DFT results

Mo2PS2 in R-3m
functional: r²SCAN+rVV10
average DOS within approximately ±0.2 eV of the Fermi level: 0.533 states/eV per atom

cubic antiperovskite Ca3GeO in Pm-3m
functional: PBEsol
formation energy: -1.6 eV per atom

MgInSe2I in P2/m
functional: PBEsol
electron band mass: 0.14 m_e

MgPdGa6 in P4/mmm
functional: MACE-MPA-0 (machine-learned potential)
remark: without LO-TO splitting
highest Γ-point phonon frequency: 233 cm-1

TaWCN in R3m
functional: LDA
average DOS within approximately ±0.2 eV of the Fermi level: 0.319 states/eV per atom
mean Fermi velocity ⟨v_F⟩: 6.687 10⁵ m/s

LiAlTe2 in R3m
functional: AM05
average volume per atom: 30 Å^3/atom

InAl2P3 in P3m1, -2.4% biaxial strain in the (0001) plane
functional: PBE
electron band mass: 0.34 m_e

LiAuCl2 in R-3m
functional: PBE+D3
electron band mass: 0.35 m_e

cubic CsGeI3
functional: PBEsol
average volume per atom: 40 Å^3/atom
measured: CsGeI3 (R3m): volume 42.79 Å³/atom (293 K, diffraction)

Fe7Mo in Im-3m, at the lattice parameters of Fe7Co
functional: LDA (VWN)
calculated band gap: 0.0 eV

MgGe2Br6 in P-3m1
functional: rVV10
calculated direct gap E_g,dir: 2.237 eV

ordered CdSe0.8Te0.2 in I-4m2
functional: optB88-vdW
remark: doubtful: the gap is so narrow that the bands may be inverted
hole effective mass (harmonic mean over directions): 0.095 m_e

BaSnS2 in P21/c
functional: PBE
calculated direct gap E_g,dir: 1.839 eV
measured: band gap 2.4 eV (monoclinic)

Al2PSb in R3m
functional: SevenNet-l3i5+D3(BJ) (machine-learned potential)
lowest q = 0 optical phonon frequency ν_opt (minus sign if imaginary): 79.14 cm-1

In2Pb in Fm-3m
functional: PET-MAD-S 1.6 (machine-learned potential)
formation energy: 0.1 eV per atom

PtSeTe in P3m1, uniaxial [11-20] strain of -2.4%
functional: PBEsol
avg. transverse strain ε_T: 0.989 %